{"compound": "L10 iron platinum", "space_group": "P4/mmm", "system": "[100] axis strained uniaxially by +1%", "method": "HSE12s", "total magnetic moment per atom [μB per atom]": 1.90, "expt.": "unstrained FePt (P4/mmm): net moment = 1.7 μB/atom"}
{"compound": "ordered Mg0.5Zn0.5O", "space_group": "I41/amd", "method": "rigid-ion Morse (force field)", "remark": "without LO-TO splitting", "ω_max(Γ) [cm-1]": 664}
{"compound": "Ca2OTe", "space_group": "I-42d", "method": "SevenNet-l3i5 (machine-learned potential)", "atomic volume [Å³/atom]": 24.7}
{"compound": "ordered Sn0.5Ge0.5O2", "space_group": "I-4m2", "system": "+1% equibiaxial strain in (001)", "method": "PET-OMAD-S (machine-learned potential)", "strain energy [meV atom⁻¹]": 1.774, "mean in-plane stress (negative in compression) [GPa]": 2.314}
{"compound": "Li2CuGaF6", "space_group": "C2/m", "method": "r2SCAN+D4", "lowest q = 0 optical phonon frequency ν_opt (minus sign if imaginary) [cm-1]": 46.57, "ε∞ (isotropic average)": 2.282, "long-wavelength index of refraction (isotropic average)": 1.511}
{"compound": "Cu2CdSnTe3S", "space_group": "Cm", "method": "PET-OMat-S (machine-learned potential)", "S-wave velocity of the polycrystalline material [km/s]": 1.836, "Debye temperature from elastic constants [K]": 200.5}
{"compound": "Cs2RbInF4", "space_group": "P2/m", "method": "PBEsol+D3(BJ)", "atomic volume [Å³/atom]": 22.8}
{"compound": "SnTiO3", "space_group": "P21/m", "method": "HSE06", "calculated band gap Eg [eV]": 3.09, "expt.": "SnTiO3 (R-3): band gap = 1.82 eV (powder, diffuse reflectance)"}
{"compound": "La3Cd2", "space_group": "I4/mmm", "method": "PBEsol", "density of states N(E) averaged over approximately EF ± 0.4 eV [states/eV per atom]": 1.068, "frequency of the highest optical mode at Γ in the computed cell [cm-1]": 122.1}
{"compound": "BaPb2O3", "space_group": "C2/c", "method": "r2SCAN", "average distance d_avg from Pb to the 3 nearest atoms [angstrom]": 2.216}
{"compound": "Ti3Si", "space_group": "Pmmn", "method": "HSE06", "calculated band gap Eg [eV]": 0.00}
{"compound": "Li3Ru", "space_group": "P63/mmc", "system": "on the lattice of Mg3Ru", "method": "PBEsol", "avg. NN distance rNN [angstrom]": 2.726, "average Li-site bond length (12 nearest neighbors) [angstrom]": 2.914}
{"compound": "Sr4SiGeO8", "space_group": "F222", "method": "PBEsol", "remark": "doubtful", "hole effective mass (harmonic mean over directions) [m_0]": 2.173}
{"compound": "BaCa4Cd", "space_group": "P4/mmm", "system": "-3% equibiaxial strain in (001)", "method": "HSEsol", "calculated band gap Eg [eV]": 0.00}
{"compound": "ordered LaSb0.25As0.75", "space_group": "Pm-3m", "method": "PBEsol", "formation enthalpy [eV atom⁻¹]": -1.43}
{"compound": "YZn2Al3", "space_group": "P6/mmm", "method": "MGGAC", "calculated band gap Eg [eV]": 0.00}
{"compound": "MgHg2Te3", "space_group": "Imm2", "system": "at a pressure of 6 GPa", "method": "evGW0@r2SCAN", "calculated minimum direct band gap [eV]": 1.568}
{"compound": "MoCuAl2", "space_group": "P4/mmm", "method": "SCAN", "density of states N(E) averaged over approximately EF ± 0.2 eV [states/eV per atom]": 0.371, "average Fermi velocity [10⁵ m/s]": 4.914, "spin polarization around the Fermi energy [%]": 39.76, "largest atomic spin magnetic moment [μ_B]": 0.497}
{"compound": "MoPAs", "space_group": "Cmc21", "method": "PET-MAD-S 1.6 (machine-learned potential)", "formation enthalpy [eV atom⁻¹]": -0.44}
{"compound": "Cs3Ag2Cl2Br3", "space_group": "I4/mmm", "system": "uniaxially strained by +2% along [110], zero transverse strain", "method": "r2SCAN", "strain energy [meV atom⁻¹]": 1.631, "uniaxial tensile stress (negative in compression) [GPa]": 0.676}
{"compound": "HfNbMo3", "space_group": "R3m", "method": "vdW-DF-cx", "atomic volume [Å³/atom]": 16.7}
{"compound": "NaAgAlF6", "space_group": "C2", "method": "r2SCAN", "remark": "doubtful: two programs disagree under PBEsol", "density of states N(E) averaged over approximately EF ± 0.2 eV [states/eV per atom]": 0.653}
{"compound": "Mg2Zn3S4Te", "space_group": "R3m", "method": "r2SCAN", "formation enthalpy [eV atom⁻¹]": -1.06}
{"compound": "NaAg3ZrSe4", "space_group": "P-43m", "system": "+2% equibiaxial strain in (111)", "method": "LDA", "atomic volume [Å³/atom]": 26.1}